Calculations on MgFe3Cr8O16 (space group P-4m2) with HSE06, on the structure from r2SCAN+U, of the electrons alone, at long wavelengths yield an optical anisotropy Δn of 0.101 and a refractive index n of 2.153. Calculations on CdBeS2 (space group Pna2_1) with r2SCANh, of the electrons alone, at long wavelengths yield an optical anisotropy Δn of 0.055 and a refractive index n of 2.267. Calculations on 2H-GaS with r2SCAN, of the electrons alone, at long wavelengths yield an optical anisotropy Δn of 0.318 and a refractive index n of 2.434. In the lab, it shows a refractive index of 2.715 (at 633 nm). Calculations on wolframite-type MnMoO4 (space group P2/c) with HSE06, on the structure from r2SCAN+U+rVV10, of the electrons alone, at long wavelengths yield an optical anisotropy Δn of 0.234 and a refractive index n of 2.395. In the lab, MnMoO4 (C2/m) shows a refractive index of 2.11 (mean index, strongly birefringent). With r2SCANh, of the electrons alone, at long wavelengths, we obtain for Pb5Zr3Ti2O15 (space group Cm) an optical anisotropy Δn of 0.096 and a refractive index n of 2.355. As measured, PbZr0.6Ti0.4O3 (alloy, R3m) has a refractive index of 2.45 (film, at 800 nm, ellipsometry). Calculations on BeGa2Te4 (space group I-4) with r2SCANh, of the electrons alone, at long wavelengths yield an optical anisotropy Δn of 0.001 and a refractive index n of 2.884. With HSE06+D3, of the electrons alone, at long wavelengths, we obtain for 1T-HfS2 an optical anisotropy Δn of 0.628 and a refractive index n of 2.719. Measurements on it find a refractive index of 2.49. Calculations on In7Te10 (space group R32) with r2SCAN, of the electrons alone, at long wavelengths yield an optical anisotropy Δn of 0.111 and a refractive index n of 2.902. With HSE06, of the electrons alone, at long wavelengths, we obtain for LiLaSe2 (space group R-3m) an optical anisotropy Δn of 0.163 and a refractive index n of 2.418. With r2SCAN, of the electrons alone, at long wavelengths, we obtain for ZnScGaO4 (space group R3m) an optical anisotropy Δn of 0.030 and a refractive index n of 2.010. Calculations on SrGaAsO (space group P6_3mc) with HSE06, of the electrons alone, at long wavelengths yield an optical anisotropy Δn of 0.629 and a refractive index n of 2.592. Calculations on orthorhombic Bi2SiO5 (space group Cmc2_1) with r2SCANh, of the electrons alone, at long wavelengths yield an optical anisotropy Δn of 0.132 and a refractive index n of 2.089. Calculations on β-Ag2MoO4 with r2SCAN, of the electrons alone, at long wavelengths yield an optical anisotropy Δn of 0.000 and a refractive index n of 2.193. With r2SCAN, of the electrons alone, at long wavelengths, we obtain for Na2CdGeO4 (space group I-4) an optical anisotropy Δn of 0.053 and a refractive index n of 1.737. Calculations on Sr3Al2O6 (space group P21) with HSE06, of the electrons alone, at long wavelengths yield an optical anisotropy Δn of 0.030 and a refractive index n of 1.681. Experiment gives Sr3Al2O6 (phase not stated) a refractive index of 1.728 (at 589 nm). With r2SCANh, of the electrons alone, at long wavelengths, we obtain for Bi2MgSnO6 (space group R3) an optical anisotropy Δn of 0.047 and a refractive index n of 2.198. With HSE06, on the structure from r2SCAN, of the electrons alone, at long wavelengths, we obtain for AlTa2O6 (space group P4_2/mnm) an optical anisotropy Δn of 0.820 and a refractive index n of 2.429. Calculations on CuTaO3 (space group R-3c) with r2SCANh, of the electrons alone, at long wavelengths yield an optical anisotropy Δn of 0.045 and a refractive index n of 2.582. Calculations on CaCu3Sn4O12 (space group Im-3) with HSE06, on the structure from r2SCAN+U, of the electrons alone, at long wavelengths yield an optical anisotropy Δn of 0.000 and a refractive index n of 2.059. Calculations on Tl2HgSnS4 (space group I-42m) with r2SCAN, of the electrons alone, at long wavelengths yield an optical anisotropy Δn of 0.241 and a refractive index n of 2.758. Calculations on Na3WN3 (space group Cc) with r2SCAN, of the electrons alone, at long wavelengths yield an optical anisotropy Δn of 0.210 and a refractive index n of 2.053. Calculations on Zn2GeSe4 (space group I-42m) with r2SCAN, of the electrons alone, at long wavelengths yield an optical anisotropy Δn of 0.067 and a refractive index n of 2.588. With r2SCAN, of the electrons alone, at long wavelengths, we obtain for Li2CaSiS4 (space group I-42m) an optical anisotropy Δn of 0.005 and a refractive index n of 2.125. With r2SCAN, of the electrons alone, at long wavelengths, we obtain for Li3ErI6 (space group C2) an optical anisotropy Δn of 0.051 and a refractive index n of 1.995.